Simulation summary

InGaPAs [P-4m2]; PBE; lattice constant a 4.127 Å; lattice constant c 11.75 Å; density 4.822 g/cm³; mean distance to the nearest neighbour 2.502 Å; shortest distance from Ga to its first shell of neighbours 2.445 Å; longest distance from Ga to its first shell of neighbours 2.493 Å
InGaSeTe [P3̄m1, No. 164], +1% equibiaxial strain in (0001); r²SCAN+rVV10; volume 30.3 Å³/atom
GaAl₃N₄ [Cm, No. 8], -1.5% equibiaxial strain in (001); PBEsol; mean electron mass 0.28 m_e
GaAl₂Sb₃ [Cm, No. 8], Cm ordering; LDA (remark: doubtful: it includes the strain energy of another functional's geometry); energy relative to the Imm2 order -0.283 meV/atom
TaNbN₂ [P3m1, No. 156]; PET-OMAD-S (machine-learned potential); energy of formation -0.89 eV/atom
Li₄OS [P4̄3m, No. 215]; GW (G₀W₀@LDA); calculated band gap 4.53 eV
AuAgSb [P4/nmm, No. 129]; MACE-MPA-0 (machine-learned potential); shear modulus (Hill average) 10.88 GPa; Young's modulus (Hill average) 30.97 GPa; elastic constant C11 79.64 GPa; elastic constant C12 47.37 GPa; elastic constant C13 67.46 GPa; elastic constant C33 114.7 GPa
GeO2 [P6422]; rigid-ion Morse (force field); volume 17.1 Å³/atom; vs experimental value: GeO2 (P42/mnm): volume 9.21 Å³/atom (diffraction)